When KBaPSe4 in Pnma is calculated with r2SCAN+rVV10, the calculated energy gap is 1.44 eV.
When AgAlHg₂Te₄ in I4̄2m is calculated with HSE06 hybrid DFT, the calculated energy gap is 0.91 eV.
When MgCo₂O₄ (magnesium cobaltite) in Fd3̄m is calculated with HSE06 hybrid DFT, the calculated energy gap is 4.17 eV.
We ran HSE06 hybrid DFT on CaSiF₆ (calcium fluorosilicate) in Fm3̄m and found that its calculated energy gap is 9.72 eV.
When In₆O₁₂W in R3̄ is calculated with HSEsol, the calculated energy gap is 3.83 eV.
We ran r2SCAN meta-GGA on AsCuGeTi in P4/nmm and found that its calculated energy gap is 0.00 eV.
When Bi₂SnSr₂ in Immm is calculated with DFT (PBEsol), the calculated energy gap is 0.00 eV.
When Ir₄Si₅ in P2₁/m is calculated with r2SCAN meta-GGA, the calculated energy gap is 0.00 eV.
When CaGa6Te10 in C2 is calculated with DD-r2SCANH with spin-orbit coupling, the calculated energy gap is 1.61 eV.
When K₂Zn(NH₂)₄ (potassium amidozincate) in P1̄ is calculated with r2SCAN+rVV10, the calculated energy gap is 2.55 eV.
We ran HSEsol on Cu₂HgSSnTe₃ in Cm and found that its calculated energy gap is 0.43 eV.
When MgZn7Te8 in F-43m is calculated with r2SCAN+rVV10, the calculated energy gap is 1.82 eV.
We ran HSE06 hybrid DFT on KIO₃ (potassium iodate) in R3c and found that its calculated energy gap is 4.08 eV. In the lab, KIO3 (P1) shows an optical gap of 4.02 eV (single crystal, 298 K, optical absorption edge).
We ran an optimally tuned hybrid with spin-orbit coupling on Ca2Mg2CuAs3 in P63/mmc and found that its calculated energy gap is 1.22 eV.
When Gd₂Ni₂O₅ in C2/c is calculated with r2SCAN meta-GGA, the calculated energy gap is 1.34 eV.
When Al₂PSb in I4̄2d (start: r²SCAN) is calculated with GW (G0W0 from r2SCAN), the calculated energy gap is 2.06 eV.
When scheelite-type potassium pertechnetate is calculated with r2SCAN meta-GGA, the calculated energy gap is 3.73 eV.
We ran HSE06 hybrid DFT on Ga₂Se₂Te in Cc and found that its calculated energy gap is 1.31 eV.
When Li₄Mn₂O₁₆Ti₃V₃ in P1 is calculated with r2SCAN+U, the calculated energy gap is 1.18 eV.
When NbP (niobium phosphide) in I4₁md is calculated with HSE06 hybrid DFT, the calculated energy gap is 0.00 eV. In the lab, NbP (I41md) shows a band gap of 0 eV (non-centrosymmetric tetragonal, metallic, no gap).
When AlCuGeS₄ in I4̄ is calculated with HSE06 hybrid DFT, the calculated energy gap is 2.96 eV.
We ran DD-RSH-CAM with spin-orbit coupling on ZnCrO₄ (zinc chromate) in Cmcm and found that its calculated energy gap is 4.80 eV.
When Br₆Cs₂MoNa in Fm3̄m is calculated with r2SCAN+U+rVV10, the calculated energy gap is 2.94 eV.
When hexagonal H₃O₃Sm is calculated with HSE06+D3 (remark: 4f levels left out), the calculated energy gap is 5.55 eV.
We ran HSE06 hybrid DFT on hexagonal lanthanum oxysulfide and found that its calculated energy gap is 4.10 eV.
When AgCdInS₃ in Cm is calculated with HSE06 hybrid DFT, the calculated energy gap is 1.26 eV.
When Fe32O35 in P1 is calculated with r2SCAN+U, the calculated energy gap is 0.47 eV.
When Cd₃O₇Zr₂ in Cmc2₁ is calculated with r2SCAN+rVV10, the calculated energy gap is 2.59 eV.
When CaFe2O4-type BaLa₂O₄ is calculated with DD-RSH-CAM with spin-orbit coupling, the calculated energy gap is 5.66 eV.
We ran DD-r2SCANH with spin-orbit coupling on InO₆Sc₃ in Cmc2₁ and found that its calculated energy gap is 5.14 eV.
When chalcopyrite cadmium silicon arsenide is calculated with DD-r2SCANH with spin-orbit coupling, the calculated energy gap is 1.54 eV. Experimentally, it has a band gap of 1.6 eV.
When hexagonal tungsten disilicide is calculated with evGW0, the calculated energy gap is 0.21 eV. When WSi2 (hexagonal, P6222) is measured, the band gap is 0.4 eV (film, thermal gap from intrinsic region above 800 K, metastable phase, sheet resistivity vs temperature).